DFT results

Crystal & Space group & Case & Functional & Remark & Result & measured \\
\hline
Ti2Co3Al & Cmmm & - & EAM (force field) & without LO-TO splitting & highest Γ-point phonon frequency 308 cm⁻¹ & - \\
chalcopyrite AgGaS$_{2}$ & - & +1.6% biaxial (110) strain at constant perpendicular cell length & GLLB-SC & - & calculated band gap 2.20 eV & unstrained AgGaS2 (I-42d): band gap 2.7 eV (300 K, thermal gap) \\
Ca$_{2}$In & P$\bar{6}$2m & - & r2SCAN+SOC & - & formation energy -0.46 eV per atom & - \\
NiS$_{2}$ & P6$_{3}$mc & -2.4% strain applied along the [11$\bar{2}$0] axis & HISS & - & calculated band gap 0.00 eV & unstrained NiS2 (cubic pyrite, Pa-3): band gap 0.3 eV (300 K, optical studies) \\
PbCdSe$_{2}$ & P6$_{3}$mc & -4.5% strain applied along the [11$\bar{2}$0] axis & DFT (PBEsol) & - & volume per atom 29.0 Å^3/atom & - \\
ZrTiS4 & P2/m & -1.5% biaxial strain in the (100) plane & DFT-LDA & - & strain energy E$_{s}$ 5.446 meV atom⁻¹; average in-plane normal stress (+ tensile, − compressive) -2.597 GPa & - \\
PtCu$_{2}$Al & P4/mmm & - & hybrid DFT (HSE06) & - & electronic DOS in a window of about ±0.2 eV centered on the Fermi energy 0.281 states/eV per atom; Fermi-surface average of v$_{F}$ 8.956 10⁵ m/s & - \\
BaSrPdAg$_{3}$Ga$_{4}$ & I2$_{1}$2$_{1}$2$_{1}$ & +4.5% strain applied along the [001] axis & DFT (r2SCAN) & - & d$_{max}$ from Pd to its first coordination shell 2.588 angstrom; mean transverse strain ε$_{trans}$ -1.851 % & - \\
Pb5GeO8 & P-1 & +2% biaxial strain in the (001) plane & r2SCAN+rVV10 & doubtful & electron effective mass 1.40 m0 & - \\
Nb$_{3}$Zr$_{2}$W$_{3}$ & Immm & shear strain of +1.2% between the [100] and [001] directions & DFT (PBEsol) & - & electronic DOS in a window of about ±0.2 eV centered on the Fermi energy 1.077 states/eV per atom; strain energy E$_{s}$ 0.394 meV atom⁻¹; shear stress 0.596 GPa & - \\
Nb$_{3}$Te$_{2}$ & I4/mmm & -0.75% strain applied along the [110] axis & r2SCAN+D3(BJ) & - & unit-cell edge length a 3.480 angstrom; unit-cell parameter c 18.26 angstrom; calculated density 8.020 g/cm³; average nearest-neighbor distance 2.865 angstrom; shortest bond length from Nb to its first coordination sphere 2.862 angstrom; d$_{max}$ from Nb to its first coordination shell 3.020 angstrom & - \\
ZnGaAlSe$_{2}$TeS & P1 & - & GW (G0W0 from r2SCAN) & - & calculated min. direct gap 2.781 eV & - \\